Simulation summary

At the r2SCAN level, hexagonal La2O2S (P-3m1) shows a volume per atom of 20.0 Å³/atom. Experimentally, it has a volume of 19.70 Å³/atom (diffraction). At the r2SCAN level, triclinic VO₂F (P1) shows a volume per atom of 12.4 Å³/atom. According to r2SCAN+U, NiCo2TeO6 (R-3) has a volume per atom of 10.9 Å³/atom. According to r2SCAN+rVV10, orthorhombic UTeO₅ (Imma) has a volume per atom of 16.1 Å³/atom. Experiment gives UTeO5 (Pca21) a volume of 15.30 Å³/atom (diffraction). At the rev-vdW-DF2 level, tetragonal TlCdK (P4/nmm) shows a volume per atom of 34.3 Å³/atom. At the r2SCAN+rVV10 level, tetragonal Al₉Ag₃Cu (I4mm) shows a volume per atom of 15.6 Å³/atom. At the optB86b-vdW level, monoclinic TaTiSe₄ (P2/m) shows a volume per atom of 21.7 Å³/atom. At the r2SCAN level, cubic HfCs₂F₆ (Fm-3m) shows a volume per atom of 21.8 Å³/atom. In the lab, HfCs2F6 (P-3m1) shows a volume of 19.65 Å³/atom (diffraction). According to rev-vdW-DF2, tetragonal CsICl₄ (I4/mcm) has a volume per atom of 37.3 Å³/atom. According to r2SCAN, rhombohedral Ba₃CoC₃N₃ (R-3c) has a volume per atom of 20.7 Å³/atom. At the r2SCAN level, hexagonal LiNa₂As (P6₃/mmc) shows a volume per atom of 21.5 Å³/atom. At the PBE level, tetragonal TiZr₂N₃ (I4/mmm) shows a volume per atom of 11.4 Å³/atom.